First-principles data

formula, symmetry, case, functional, result, observed
beta-hafnium nitride bromide, -, -, HSEsol, average volume per atom 18.8 Å^3/atom, HfNBr (Pmmn): volume 21.12 Å³/atom (diffraction)
monoclinic tantalum(V) bromide, "C2/m, no. 12", -, hybrid DFT (HSE06), calculated band gap 2.96 eV, -
RbLuMg3Se5, P3m1, -, r2SCAN+rVV10, mass density 4.42 g/cm3; energy relative to competing phases 37 meV atom⁻¹; cohesive energy of the solid 4.07 eV atom⁻¹, -
cubic SnIrLi₂, "F-43m, no. 216", -, DFT (r2SCAN), ΔHf -0.43 eV atom⁻¹, -
orthorhombic Zn₃PdMg₂La₄, "Immm, no. 71", -, DFT (r2SCAN), total magnetic moment per atom 0.00 μB/atom, -
kotulskite (palladium monotelluride), "P6₃/mmc, no. 194", -, r2SCAN+rVV10, mass density 9.07 g/cm3; cohesive energy of the solid 3.84 eV atom⁻¹; density of states at the Fermi level 0.522 per eV per atom, "density 9.18 g/cm³ (kotulskite, nickeline type), cohesive energy 626 kJ/mol (heats of formation)"
orthorhombic CoTiB₃, "Imma, no. 74", -, DFT (r2SCAN), total magnetic moment per atom 0.01 μB/atom, -
rhombohedral bismuth zinc titanate, "R3, no. 146", -, hybrid DFT (HSE06), calculated band gap 4.19 eV, -
trigonal BeFeSi, "P3₂12, no. 153", -, DFT (r2SCAN), ΔHf -0.26 eV atom⁻¹, -
rhombohedral CoTlBr₃, "R-3c, no. 167", transition: Néel, "PBE+U linear response, Monte Carlo", AFM transition temperature T_N from linear-response Jij 177 K, -
tetragonal Ga₂In₂TlNa₅, "I-4, no. 82", -, DFT (r2SCAN), total magnetic moment per atom 0.00 μB/atom, -
LiZnBO3, P1, -, hybrid DFT (HSE06), total magnetic moment per atom 0.00 μB/atom, -
orthorhombic Co₄La₂Ba₂O₁₁, "Cmmm, no. 65", -, DFT (r2SCAN), total magnetic moment per atom 0.00 μB/atom, -
La2O2NF, C2/m, -, hybrid DFT (HSE06), calculated band gap 1.45 eV, -
tetragonal AlBe₂F₇, "P-4m2, no. 115", -, DFT (r2SCAN), total magnetic moment per atom 0.00 μB/atom, -
B4SeS3, R3m, -, hybrid DFT (HSE06), calculated minimum direct band gap 3.84 eV, -